PET-OMat-S (machine-learned potential) gives a (10-10)-oriented FeAl6Ge2 surface (P-62m) (17.5 Å film) a surface energy of 0.6 J/m2. r2SCAN predicts that a (10-11)-oriented LaC8 surface (P6/mmm) (6.3 Å film) has a work function of 1.9 eV. Experiment gives bulk Ca2CdAs2 (Cmc21) a band gap of 1.0 eV (UV/vis absorption). HSEsol predicts that the (110) surface of Ca2CdAs2 (Cmc21) (12.4 Å film) has a calculated smallest direct gap of 1.234 eV. PBEsol gives K3Na3BiSb (Cm) a mean distance from Bi to its 11 nearest neighbours of 3.540 Å and a mean distance from Sb to its 11 nearest neighbours of 3.513 Å. In the lab, undoped SrTiO3 (Pm-3m) shows a band gap of 3.2 eV (298 K). PBEsol predicts that Au substituting for Ti in cubic SrTiO3 (Pm-3m) (25% Au) (remark: doubtful: the cell's symmetry or starting geometry may have kept it from a lower structure) has a calculated widest gap near the Fermi level of 0.712 eV and a calculated gap between filled and empty levels of 0.000 eV. optPBE-vdW predicts that GeSi3C3Sn (Pm) has a density of states within about 0.4 eV of the Fermi level of 0.086 states/eV per atom. MS0 gives a neutral Na vacancy in CsNa2As (Pmmn) (32-atom cell, from the pure elements) (remark: doubtful: it includes the strain energy of another functional's geometry) a formation energy of 1.1 eV. PBEsol gives a neutral strontium self-interstitial in SrCuTeO6 (P312) (27-atom cell) a density of states within about 0.4 eV of the Fermi level of 0.238 states/eV per atom, a spin polarisation near the Fermi level of 40.86 %, a net spin moment of the cell of 4.999 μB and a largest spin moment on one atom of 0.877 μB.